Calculated properties

[r²SCAN+SOC] InLiRh2 in No. 225: calculated band gap = 0.00 eV
[DFT (LDA)] BaSrPdAl in R3m: calculated band gap = 0.00 eV
[GW (G0W0 from HSE06)] MgNaSb in No. 129: calculated band gap = 1.96 eV
[DFT (LDA)] BaSrZn4O6 in C2/m: calculated band gap = 1.57 eV
[SG4] Ag3Ba2In in No. 8: calculated band gap = 0.00 eV
[hybrid DFT (HSE06)] CsI2K2ORb in No. 107: calculated band gap = 2.48 eV
[hybrid DFT (HSE06)] scheelite O4SrW in No. 88, +0.75% strain applied along the [110] axis: calculated band gap = 6.05 eV
[DD-RSH-CAM] MoS3 in P63: calculated band gap = 0.72 eV
[hybrid DFT (HSE06)] AgCrTe4 in No. 10 (remark: not the ground state): calculated band gap = 0.00 eV
[DD-RSH-CAM] O2Zr in No. 12: calculated band gap = 7.60 eV; vs observed: O2Zr (P21/c): band gap 5.5 eV
[hybrid DFT (HSE06)] CGe3Pb2 in No. 8, constrained to the Sn2Ge3C lattice: calculated band gap = 0.00 eV
[hybrid DFT (HSE06)] Be3HgS2Se2 in No. 25: calculated band gap = 2.37 eV
[DFT (r2SCAN)] ordered Ta0.25Nb0.75 in No. 10: calculated band gap = 0.00 eV
[mBJ] 4H-SiC in P63mc: calculated band gap = 3.18 eV; vs observed: band gap 3.23 eV (4H, 300 K)
[HSEsol] Li4RaSb2 in R-3m: calculated band gap = 0.96 eV
[hybrid DFT (HSE06)] Hf6CNO in P312, -1.5% uniaxial strain along [1-100]: calculated band gap = 0.00 eV